DFT results

Q: What does MACE-MPA-0 (machine-learned potential) give for tetragonal YSc₂InN₄ (space group I4/mmm)?
A: The C44 is 125.8 GPa.

Q: What does MACE-MPA-0 (machine-learned potential) give for tetragonal MgCd₂Mn₃Te₆ (space group P4/mmm)?
A: The C44 is 19.41 GPa.

Q: What does Stillinger-Weber (force field) give for trigonal Cd₅HgTe₆ (space group P3m1)?
A: The C44 is 17.18 GPa, the Poisson's ratio (Voigt–Reuss–Hill average) is 0.306, the longitudinal wave velocity of the polycrystalline aggregate is 3.299 km/s, the S-wave velocity of the polycrystalline material is 1.743 km/s and the Debye temperature from elastic wave velocities is 179.2 K.

Task: estimate the rSCAN result for fcc Ir (space group Fm3̄m).
Answer: C44 273.3 GPa, Poisson's ratio (Voigt–Reuss–Hill average) 0.241, longitudinal wave velocity of the polycrystalline aggregate 5.559 km/s, S-wave velocity of the polycrystalline material 3.245 km/s and Debye temperature from elastic wave velocities 441.4 K
In experiments on Ir (Fm-3m), the C44 is 270 GPa (0 K), the Poisson's ratio is 0.26 (fcc, 298 K, annealed), the longitudinal speed of sound is 5380 m/s, or 5.38 km/s (fcc, 293 K), the transverse speed of sound is 3050 m/s (fcc) and the Debye temperature is 420 K (calorimetric, limit T to 0 K).

Q: What does DFT (PBEsol) give for HfB (space group Fm-3m) (on the lattice of HfC) (remark: doubtful)?
A: The C44 is 65.70 GPa.

Q: What does DFT (r2SCAN) give for Ru (space group Fm-3m)?
A: The C44 is 255.6 GPa, the Poisson's ratio (Voigt–Reuss–Hill average) is 0.257, the longitudinal wave velocity of the polycrystalline aggregate is 6.915 km/s, the S-wave velocity of the polycrystalline material is 3.953 km/s and the Debye temperature from elastic wave velocities is 547.6 K.
As measured, Ru (P63/mmc) has a longitudinal speed of sound of 6.75 km/s (single crystal) and a transverse speed of sound of 3.93 km/s (single crystal, 295 K). As measured, Ru (hcp, P63/mmc) has a Poisson's ratio of 0.25. As measured, Ru (hexagonal, P63/mmc) has a Debye temperature of 600 K (approximate).

Task: estimate the PET-OMat-S (machine-learned potential) result for Nb2CPb (space group P63/mmc).
Answer: C44 71.41 GPa, Poisson's ratio (Voigt–Reuss–Hill average) 0.270, longitudinal wave velocity of the polycrystalline aggregate 4.738 km/s, S-wave velocity of the polycrystalline material 2.661 km/s and Debye temperature from elastic wave velocities 344.9 K

Q: What does DFT (PBEsol) give for rhombohedral ZnGeN₂ (space group R3m)?
A: The C44 is 70.44 GPa, the Poisson's ratio (Voigt–Reuss–Hill average) is 0.291, the longitudinal wave velocity of the polycrystalline aggregate is 6.700 km/s, the S-wave velocity of the polycrystalline material is 3.640 km/s and the Debye temperature from elastic wave velocities is 535.6 K.

Q: What does PET-OMat-S (machine-learned potential) give for trigonal CuMnSe₂ (space group P3m1)?
A: The C44 is 2.66 GPa, the Poisson's ratio (Voigt–Reuss–Hill average) is 0.442, the longitudinal wave velocity of the polycrystalline aggregate is 3.671 km/s, the S-wave velocity of the polycrystalline material is 1.181 km/s and the Debye temperature from elastic wave velocities is 142.0 K.

Task: estimate the PET-OMat-S (machine-learned potential) result for Sc2InGa3N6 (space group P31m).
Answer: C44 51.85 GPa, Poisson's ratio (Voigt–Reuss–Hill average) 0.306, longitudinal wave velocity of the polycrystalline aggregate 6.605 km/s, S-wave velocity of the polycrystalline material 3.492 km/s and Debye temperature from elastic wave velocities 488.6 K

Task: estimate the DFT (PBEsol) result for trigonal In₃P₂As (space group P3m1).
Answer: C44 26.49 GPa

Task: estimate the RPBE result for low cristobalite (SiO₂).
Answer: C44 66.47 GPa
In the lab, it shows a C44 of 67.2 GPa (Brillouin scattering).

Q: What does GFN1-xTB (tight binding) give for lonsdaleite Ge?
A: The C44 is 26.76 GPa, the Poisson's ratio (Voigt–Reuss–Hill average) is 0.307, the HV (empirical estimate) is 4.679 GPa, the longitudinal wave velocity of the polycrystalline aggregate is 4.737 km/s, the S-wave velocity of the polycrystalline material is 2.501 km/s and the Debye temperature from elastic wave velocities is 287.2 K.
Experiment gives Ge (Fd-3m) a Poisson's ratio of 0.207 (isotropic average of measured elastic constants), a Knoop hardness of 7.65 GPa, a longitudinal speed of sound of 5400 m/s (low frequency) and a transverse speed of sound of 3.26 km/s. Experiment gives Ge (phase not stated) a Debye temperature of 378 K (elastic-limit (low-temperature) value, semiconducting phase).

Q: What does Stillinger-Weber (force field) give for tetragonal Cd₂STe (space group P4̄m2)?
A: The C44 is 32.55 GPa, the Poisson's ratio (Voigt–Reuss–Hill average) is 0.272, the longitudinal wave velocity of the polycrystalline aggregate is 3.917 km/s, the S-wave velocity of the polycrystalline material is 2.194 km/s and the Debye temperature from elastic wave velocities is 236.2 K.

Q: What does rigid-ion Morse (force field) give for Ba3SnTi2O9 (space group P4/mmm)?
A: The C44 is 117.6 GPa, the Poisson's ratio (Voigt–Reuss–Hill average) is 0.261, the longitudinal wave velocity of the polycrystalline aggregate is 6.596 km/s, the S-wave velocity of the polycrystalline material is 3.753 km/s and the Debye temperature from elastic wave velocities is 525.0 K.

Task: estimate the PW91 result for B2 GaRu.
Answer: C44 105.1 GPa, Poisson's ratio (Voigt–Reuss–Hill average) 0.307, longitudinal wave velocity of the polycrystalline aggregate 5.614 km/s, S-wave velocity of the polycrystalline material 2.960 km/s and Debye temperature from elastic wave velocities 409.4 K